With MACE-MPA-0 (machine-learned potential), we obtain for rhombohedral Pb2SSe [R-3m, #166] (at 0.5 GPa) (remark: without LO-TO splitting) a maximum zone-center phonon frequency (no LO-TO splitting) of 182 cm-1.
With r2SCAN, we obtain for monoclinic WTi [P2_1/m, #11] (+1% biaxial strain in the (001) plane) a lowest optical phonon frequency at Γ (imaginary shown as negative) of 134.2 cm-1.
Calculations on trigonal Zr2N2S [P-3m1, #164] (-2.4% biaxial strain in the (11-20) plane) with PBEsol yield a hole effective mass m_h* harmonically averaged over directions of 0.408 m0, an elastic strain energy of 14.40 meV atom⁻¹ and an average in-plane stress (tensile positive) of -6.693 GPa.
As measured, Mg2SiO4 (spinel, Fd-3m) has a highest zone-centre phonon of 837 cm⁻¹ (powder, micro-Raman). Calculations on trigonal Mg2SiO4 [P-3m1, #164] with r2SCAN (remark: without LO-TO splitting) yield a maximum zone-center phonon frequency (no LO-TO splitting) of 986 cm-1.
With r2SCAN, we obtain for orthorhombic NbWO4 [Cmmm, #65] (on the lattice of WTiO4) a DOS near E_F (about ±0.2 eV) of 0.490 states/eV per atom.
With PBE, we obtain for tetragonal Ga3Cd2CoHo [P-4m2, #115] a DOS near E_F (about ±0.2 eV) of 0.820 states/eV per atom, a DOS spin polarization near E_F of -37.49 % and a largest on-site spin moment of 3.580 μB.
Calculations on orthorhombic ZrHf3Se8 [Amm2, #38] (-1.5% biaxial strain in the (001) plane) with PBEsol yield a theoretical band gap of 0.0 eV.
Experiment gives NaBr (Fm-3m) a band gap of 7.7 eV (single crystal). Calculations on rock-salt NaBr [Fm-3m, #225] with GW (G0W0@PBE) yield a theoretical minimum direct band gap of 6.621 eV.
Calculations on trigonal Ag3Li3PAs [P3m1, #156] with MACE-MPA-0 (machine-learned potential) yield a ΔH_f of -0.3 eV/atom.
With LDA, we obtain for hexagonal CrMoS4 [P-6m2, #187] (+1.2% biaxial strain in the (0001) plane) (remark: without LO-TO splitting) a maximum zone-center phonon frequency (no LO-TO splitting) of 499 cm-1.
Calculations on In2GaAlO6 [P-6m2] (+1% biaxial strain in the (0001) plane) with PBE0@PBE yield a theoretical band gap of 3.8 eV.
Experimentally, Os (P63/mmc) at ambient pressure has a volume of 13.98 Å³/atom (diffraction). Calculations on hexagonal Os [P6_3/mmc, #194] (at 7.5 GPa) with PBEsol yield an average volume per atom of 14 Å³ per atom.
Calculations on tetragonal PbMnCa [P4/nmm, #129] with LDA (remark: not the ground state) yield a DOS near E_F (about ±0.2 eV) of 0.846 states/eV per atom, a DOS spin polarization near E_F of -37.44 % and a largest on-site spin moment of 4.051 μB.
With PBE, we obtain for monoclinic CSi3 [C2, #5] an average volume per atom of 15 Å³ per atom.
Measurements on NaFeF3 (Pnma) find an ordered moment of 4.246 μB (for Fe, 2 K, neutron powder diffraction). Calculations on NaFeF3 [Cmcm] (spins alternating (001) planes) with PBE0 yield a largest on-site spin moment of 3.492 μB.
Calculations on MgO [P42/mnm] with r2SCAN yield an electron effective mass m* of 0.38 m0.
With rev-vdW-DF2, we obtain for ZrGe4SiN8 [C2/m] an average volume per atom of 11 Å³ per atom.
With PET-OMat-S (machine-learned potential), we obtain for PtPdSi [F-43m] an isotropic shear modulus μ (Hill approximation) of 35.25 GPa, an aggregate Young's modulus Y (VRH) of 99.01 GPa, a second-order elastic constant C11 of 207.2 GPa, a second-order elastic constant C12 of 155.3 GPa, a second-order elastic constant C44 of 43.30 GPa and a Voigt-Reuss-Hill Poisson ratio ν_VRH of 0.404.
With BKS (force field), we obtain for SiO2 [P6222] (+1% biaxial strain in the (11-20) plane) an elastic strain energy of 2.015 meV atom⁻¹ and an average in-plane stress (tensile positive) of 2.309 GPa.
Calculations on monoclinic In2HgAs2Br2 [C2, #5] (+1.12% shear strain between [001] and [010]) with PBE yield an elastic strain energy of 0.107 meV atom⁻¹ and a tangential stress of 0.088 GPa.
Calculations on monoclinic Ga2Al2SiO8 [C2/m, #12] (-0.8% uniaxial strain along [100]) with PBEsol yield an average volume per atom of 10 Å³ per atom.
Calculations on Cs3Bi [Fm-3m] with PBEsol yield a ΔH_f of -0.4 eV/atom.
Calculations on monoclinic WGeSiO6 [P2, #3] (+1.5% uniaxial strain along [001]) with PBE yield a maximum first-shell bond length around silicon of 1.642 Å and an average lateral strain of -0.520 %.
Calculations on Y5LuTa2O14 [C2/m] with PBEsol yield a mean Lu-site bond distance (CN = 8) of 2.455 Å.